Calculated properties

Calculations on ZnCd2WN4 in Pc (+1.5% biaxial strain in the (001) plane) with DFT (PBE) yield a hole mass (harmonic mean over directions) of 1.294 m_e.
With PET-OMat-S (machine-learned potential), we obtain for monoclinic ordered Ge₀.₃₇₅Si₀.₆₂₅ in Cm a lowest optical phonon at the zone centre (negative if imaginary) of 78.09 cm⁻¹.
With WC, we obtain for tetragonal ordered Ni₃Ga₀.₅Al₀.₅ in P4/mmm (4.5 GPa) a density of states within about 0.2 eV of the Fermi level of 0.926 states/eV per atom, a spin polarisation near the Fermi level of -31.61 % and a largest spin moment on one atom of 0.224 μB.
With DFT (PBE), we obtain for monoclinic K₄AgAuBi₂ in C2/m (biaxially strained by +0.5% in the (100) plane) an electron effective mass of 0.20 electron masses.
Calculations on zinc-blende Si₀.₅Ge₀.₅ (biaxially strained by +0.75% in the (001) plane) with SevenNet-0 (machine-learned potential) yield a lowest optical phonon at the zone centre (negative if imaginary) of 328.9 cm⁻¹.
Calculations on PtNi3 in Cmmm (+1.5% shear strain between [010] and [100]) with DFT (PBE) yield a mean distance to the nearest neighbour of 2.566 Å, a shortest distance from Pt to its first shell of neighbours of 2.566 Å and a longest distance from Pt to its first shell of neighbours of 2.641 Å.
Calculations on rock-salt silicon carbide with non-SCC DFTB (tight binding) yield a volume of 11.4 Å³ per atom. Measurements on SiC (R3m) find a volume of 10.34 Å³/atom (diffraction).
Calculations on TiTa in R-3m with WC yield a density of states within about 0.2 eV of the Fermi level of 1.512 states/eV per atom and a mean Fermi velocity of 4.162 10⁵ m/s.
Calculations on cristobalite-type boron phosphate in I4̄ with DFT (PBE) (remark: doubtful) yield a hole mass (harmonic mean over directions) of 3.839 m_e.
With DFT (r2SCAN), we obtain for zinc-blende aluminum phosphide in F4̄3m a volume of 20.5 Å³ per atom.
Calculations on GaBSb2 in R3m (at 3 GPa) with DFT (r2SCAN) yield a volume of 22.5 Å³ per atom.
With DFT (r2SCAN), we obtain for orthorhombic ordered Mg₀.₅Zn₀.₅O in Cmmm (initial structure: Cmmm, form 1) a calculated band gap of 2.48 eV. Experimentally, Mg0.5Zn0.5O (alloy) has a band gap of 4.5 eV (film, metastable solid solution).
Calculations on trigonal Hf₂WMo₃N₆ in P3m1 (under uniaxial strain of +1.6% in the [0001] direction) with DFT (r2SCAN) yield a density of states within about 0.4 eV of the Fermi level of 0.386 states/eV per atom, an energy relative to the unstrained cell of 4.950 meV/atom and a uniaxial stress, positive in tension of 9.558 GPa.
Calculations on VHf2Se6 in P-3m1 with DFT (PBEsol) yield a density of states within about 0.2 eV of the Fermi level of 0.304 states/eV per atom, a spin polarisation near the Fermi level of 63.48 % and a largest spin moment on one atom of 1.245 μB.
With DFT (PBE), we obtain for orthorhombic NaFeMnO₄ in Imma (remark: not the ground state) a density of 4.122 g/cm³, a mean distance to the nearest neighbour of 1.980 Å, a lattice constant a of 5.908 Å, a lattice constant b of 6.030 Å, a lattice constant c of 8.946 Å and a mean distance from the Na site to its 4 nearest neighbours of 2.163 Å.
Calculations on monoclinic ordered In₀.₅Ga₀.₅As in Cm (ordered Cm structure with 39% unlike-atom pairs) with GFN1-xTB (tight binding) yield a volume of 24.9 Å³ per atom.